Simulation summary

optB88-vdW run on tetragonal TaNb3Ru4 (I4/mmm) finished: theoretical energy gap = 0.00 eV
r2SCAN meta-GGA run on Ta5WAu2 (P-4m2) finished: theoretical energy gap = 0.00 eV
HSE06 hybrid DFT run on monoclinic Sc5SiSe2S2 (C2/m) finished: theoretical energy gap = 0.00 eV
HSE06 hybrid DFT run on half-Heusler TiNiSb(110) surface, 10.4 Å thin film finished: theoretical energy gap = 0.00 eV
HISS+SOC run on HgP2 (Cm), (11-20) surface, 8.3 Å film finished: theoretical energy gap = 0.00 eV
HSE06 hybrid DFT run on monoclinic dichlorodioxomolybdenum(VI) (Cc), two-dimensional crystal, 2L finished: theoretical energy gap = 3.25 eV
HSE03 run on cubic PuRh3 (Pm-3m) finished: theoretical energy gap = 0.00 eV [observed: band gap 0 eV (AuCu3 type, metallic, no gap)]
B1WC run on BeHg2ZnSeTe3 (Pm) finished: theoretical energy gap = 1.11 eV
N12-SX run on monoclinic Hg2Zn3Se3Te2 (Cm) finished: theoretical energy gap = 0.78 eV
GGA-PBEsol run on cubic Cs2KRhF6(110) surface (Fm-3m), 9.6 Å thin film finished: theoretical energy gap = 1.67 eV
HSE12 run on orthorhombic In2STe2(100) surface (Imm2), 4.4 Å thin film finished: theoretical energy gap = 2.79 eV
GGA-PBEsol run on hexagonal TaRuCo(10-10) surface (P63/mmc), 7.3 Å thin film finished: theoretical energy gap = 0.00 eV
BEEF-vdW run on SrPtIn4 (Cmcm) finished: theoretical energy gap = 0.00 eV
DFT-LDA run on monoclinic Pt3Sn4 (C2/m) finished: theoretical energy gap = 0.00 eV
r2SCAN meta-GGA run on tetragonal Cs2TlVSe4(100) surface (I-42m), 8.4 Å thin film finished: theoretical energy gap = 1.80 eV
HSE06 hybrid DFT run on Ba3CaMg (Cmcm), (001) surface, 6.2 Å film finished: theoretical energy gap = 0.00 eV
GW (G0W0 from r2SCAN) run on Hf2Zr3S7Se3 (Cm), sheet, 1 layer finished: theoretical energy gap = 2.26 eV
GGA-PBEsol run on Rb2CaSn2Se4 (C2/m) finished: theoretical energy gap = 0.68 eV
HSE06 hybrid DFT run on Li2BaCaP2 (P-3m1), (11-20) surface, 6.6 Å film finished: theoretical energy gap = 1.46 eV
GGA-PBEsol run on monoclinic Ba2ThAg2Se5 (C2/m) finished: theoretical energy gap = 0.93 eV
HSE06 hybrid DFT run on rhombohedral BaNi2Si(11-20) surface (R-3m), 12.0 Å thin film finished: theoretical energy gap = 0.00 eV
vdW-DF2 run on CaNiO3 (I4/mcm), (100) surface, 5.0 Å film finished: theoretical energy gap = 0.00 eV
HSE12s run on monoclinic copper germanium sulphide finished: theoretical energy gap = 1.67 eV [observed: band gap 1.59 eV (exciton photoluminescence)]
HSE06 hybrid DFT run on tetragonal Fe4Pd5(110) surface (I4/mmm), 11.3 Å thin film finished: theoretical energy gap = 0.00 eV